In substituting for Sn (next to 6 S) in ZrSnS2Te2 in P3m1 (1 in 8) was studied in MS-PBEl, where its D(E) averaged from about 0.4 eV below to about 0.4 eV above EF equals 0.303 states/eV per atom. Fe₃Mg₂P in R3̄m was studied in PBEsol+SOC (remark: not the ground state), where its D(E) averaged from about 0.4 eV below to about 0.4 eV above EF equals 0.805 states/eV per atom, its largest local magnetic moment (spin contribution) equals 1.747 Bohr magnetons and its highest atom-resolved orbital moment mL in absolute value equals 0.050 Bohr magnetons. Within r2SCAN+SOC, the Sb_Pd defect in B2 CuPd (1 in 16) (remark: doubtful) is found to have a D(E) averaged from about 0.4 eV below to about 0.4 eV above EF of 0.473 states/eV per atom. The V_Fe[0] defect in Al₂CoFe in P4/mmm (under +2.25% of biaxial strain in the (001) plane, 32-atom cell) was studied in PBEsol+DMFT, where its largest persistent d-electron local moment in the paramagnet equals 1.343 Bohr magnetons and its largest unscreened (instantaneous) d-shell local moment equals 1.972 Bohr magnetons. CoMnGe in P6₃/mmc was studied in PBEsol, where its D(E) averaged from about 0.4 eV below to about 0.4 eV above EF equals 0.785 states/eV per atom, its spin polarization near EF equals -11.89 % and its largest local magnetic moment (spin contribution) equals 2.497 Bohr magnetons. Experimentally, CoMnGe (P63/mmc) has an ordered moment of 2.4 μB (hexagonal Ni2In-type, for Mn, NMR). Within AM05, Sb substituting for Si in WTi2C2Si in P63/mmc (1 in 8) is found to have a D(E) averaged from about 0.4 eV below to about 0.4 eV above EF of 0.481 states/eV per atom. The (010) surface of LaSeO3F in P-1 (13.4 Å film) was studied in HSEsol, where its E_vac − E_CBM equals 0.90 eV. A (1 1 0) slab of Zn₂AgY₃ in P4/mmm (10.0 Å film) was studied in HSE06 (remark: doubtful: it includes the strain energy of another functional's geometry), where its surface energy per unit area equals 1.13 J m-2. Sn₄Cu in Ccce was studied in MACE-MPA-0 (machine-learned potential), where its V/N equals 24.6 A^3/atom. Within PBEsol, the Co_Ni defect in NiMo₇ in Im3̄m (1 in 4) (remark: doubtful) is found to have a net spin magnetic moment per cell of 1.749 Bohr magnetons. The Oᵢ[0] defect in PtRhFe₄ in F4̄3m (24-atom cell) was studied in HSE06, where its D(E) averaged from about 0.4 eV below to about 0.4 eV above EF equals 0.348 states/eV per atom, its spin polarization near EF equals -41.79 %, its net spin magnetic moment per cell equals 52.27 Bohr magnetons and its largest local magnetic moment (spin contribution) equals 3.212 Bohr magnetons. Within HSE06, a neutral Pd vacancy (next to 12 Pd) in CoPd7 in Fm-3m (32-atom cell, Pd-rich) (remark: doubtful: it includes the strain energy of another functional's geometry) is found to have an E_form of 1.85 eV.